Calculated properties

Calculations on SrTa3Ir2PtCuSn4 in R3m, #160 with r²SCAN yield a ρ_calc of 11.32 g/cm³ and a cohesive energy per atom of 5.71 eV per atom. Calculations on TiTaRe2 (02-21) in R-3m, #166 with GGA-PBEsol yield a workfunction of 4.12 eV. Calculations on rubidium perrhenate in F-43m, #216 with PBE0 yield a formation energy from the elements of -1.76 eV per atom. In the lab, RbReO4 (I41/a) shows a formation enthalpy of -1108 kJ/mol. With r²SCAN, we obtain for ordered Hf0.5Ti0.5O2 in P-1, #2 a compression modulus of 183 GPa. As measured, Hf0.5Ti0.5O2 (columbite-type (alpha-PbO2), disordered cations, Pbcn) has a bulk modulus of 147 GPa (ceramic, 300 K, high-pressure x-ray diffraction).